Calculated properties

dizirconium silicide (I4/mcm, tetragonal); r2SCAN+rVV10; density of states within about 0.2 eV of the Fermi energy: 0.440 states/eV per atom
Pb6HgSTe6 (R3m, rhombohedral); HSE06; volume: 32.4 Å³ per atom
Ca2PdRh (Fm-3m), on the lattice of Ca2PdAu; revTPSS; density of states within about 0.2 eV of the Fermi energy: 0.400 states/eV per atom
Zn4Sn3GeN8 (P1); HSE06; calculated band gap Eg: 1.77 eV
kesterite copper zinc germanium sulfide, +1% equibiaxial strain in (100); HSE06; min. optical phonon freq. at Γ (imag. as negative): 77.18 cm^-1
B2NAs (P-4m2, tetragonal), uniaxially strained by -1.6% along [001]; optPBE-vdW (remark: doubtful: the gap is so narrow that the bands may be crossed or inverted); calculated band gap Eg: 0.10 eV
cubic perovskite strontium ferrate(IV) (Pm-3m, cubic), +3% equibiaxial strain in (110); HSE06; density of states within about 0.2 eV of the Fermi energy: 0.084 states/eV per atom; spin polarization P close to the Fermi level: 99.99 %; maximum local spin moment: 3.690 μ_B; elastic strain energy: 20.60 meV per atom; half-trace of the in-plane stress tensor (compression negative): 9.245 GPa [observed: unstrained SrFeO3 (cubic perovskite, Pm-3m): ordered moment = 2.7 μB (for Fe, 77 K, stoichiometric, helical order)]
ordered Cd0.25Hg0.75Te (R3m, rhombohedral), pressure: 2 GPa; GAM; min. optical phonon freq. at Γ (imag. as negative): 17.39 cm^-1
fcc palladium, uniaxially strained by -0.8% along [111]; GFN1-xTB (tight binding); elastic strain energy: 0.104 meV per atom; uniaxial stress σ (positive in tension): -0.482 GPa
Ca2Ag (I4/mcm); HSE06; E_f: -0.20 eV per atom
lead tin sulfide Pb3Sn2S5 (Immm, orthorhombic); HSE06; calculated band gap Eg: 0.32 eV
BAl3P3As (Pm, monoclinic); optB88-vdW (remark: doubtful); conduction-band effective mass: 0.30 m_e
SrCdOSe (P63mc); HSE06 (remark: doubtful: it includes the strain energy of another functional's geometry); E_f: -1.76 eV per atom
beryllium sulfide (P-3m1, trigonal); LDA; calculated direct gap Eg,dir: 4.602 eV
palladium lead fluoride PdPbF6 (R-3, rhombohedral), -1% equibiaxial strain in (0001); HSE12s+SOC (remark: doubtful: it relaxed to a cell whose proportions differ from the given one's by over 8%); calculated band gap Eg: 3.60 eV
ordered Ba0.5Ca0.5NbB4 (Immm, orthorhombic); optB88-vdW; density of states within about 0.4 eV of the Fermi energy: 0.273 states/eV per atom
Ga6Se5S (P3m1, trigonal), uniaxially strained by +1.6% along [1-100]; M11; calculated direct gap Eg,dir: 6.037 eV
Ag2HgGeSe3Te (Cm, monoclinic), pressure: 4 GPa; r2SCAN; a-axis length: 8.485 Å; unit-cell parameter b: 8.092 Å; lattice parameter c: 7.153 Å; density: 7.003 g/cm^3; average nearest-neighbor distance: 2.463 Å; shortest center-to-vertex distance in the Ag coordination polyhedron: 2.534 Å
BaCdGe (P63/mmc); r2SCAN; volume: 30.6 Å³ per atom [observed: volume = 29.99 Å³/atom (diffraction)]
LiBiW2O8 (I-4); WC; calculated band gap Eg: 2.86 eV
3R-tantalum carbosulfide (R-3m, rhombohedral); r2SCAN; calculated band gap Eg: 0.00 eV
InPS4 (I-4, tetragonal), uniaxially strained by +1% along [001]; r2SCAN; a-axis length: 5.714 Å; lattice parameter c: 9.136 Å; density: 3.050 g/cm^3; average nearest-neighbor distance: 2.120 Å; shortest center-to-vertex distance in the In coordination polyhedron: 2.499 Å; maximum distance from In to its first-shell neighbors: 2.499 Å [observed: unstrained InPS4 (I-4): a = 5.6, c = 9.02 Å (structure determination); unstrained InPS4 (tetragonal, I-4): density = 3.16 g/cm³]
scandium copper selenide ScCuSe2 (P-42_1m, tetragonal), in the ScCuS2 lattice; r2SCAN (remark: without LO-TO splitting); top zone-centre optical mode: 313 cm^-1
cesium gold chloride Cs2AuCl (P4/mmm, tetragonal); WC; volume: 34.7 Å³ per atom
ordered MgS0.5Se0.5 (R-3m, rhombohedral), (0001) in-plane biaxial strain of +1%, no out-of-plane cell relaxation; optB88-vdW; elastic strain energy: 1.510 meV per atom; half-trace of the in-plane stress tensor (compression negative): 1.563 GPa
ordered Cd0.8Hg0.2S (I-4, tetragonal); PBEsol; stiffness matrix element C13: 54.86 GPa; stiffness matrix element C33: 73.78 GPa; stiffness matrix element C44: 25.88 GPa; ν (Hill average): 0.371; speed of sound (longitudinal, polycrystalline): 3.942 km s⁻¹; polycrystalline shear wave velocity: 1.786 km s⁻¹
barium scandium oxide Ba2Sc2O5 (C2/m, monoclinic); PBEsol (remark: doubtful); directional harmonic mean hole mass ⟨1/mh*⟩⁻¹: 1.946 m_e
BiAsO4 (I41/a); r2SCAN; volume: 12.6 Å³ per atom [observed: volume = 12.58 Å³/atom (diffraction)]
PbGeTe4 (I422), -0.5% biaxial strain in the (001) plane; HSE06; density of states within about 0.2 eV of the Fermi energy: 0.101 states/eV per atom; elastic strain energy: 0.465 meV per atom; half-trace of the in-plane stress tensor (compression negative): -0.469 GPa
indium bismuth antimonide In4BiSb3 (I4mm, tetragonal); r2SCAN (remark: doubtful: it relaxed to a cell whose proportions differ from the given one's by over 8%); volume: 30.5 Å³ per atom
ZrRhAuZn (I-4m2); SCAN (remark: doubtful: the average over energy may be far from the value at the Fermi level itself, and can even change the other way); density of states within about 0.2 eV of the Fermi energy: 0.277 states/eV per atom
HfZrN2 (P63/mmc); PBEsol; intrinsic resistivity at 300 K: 23.3 μΩ·cm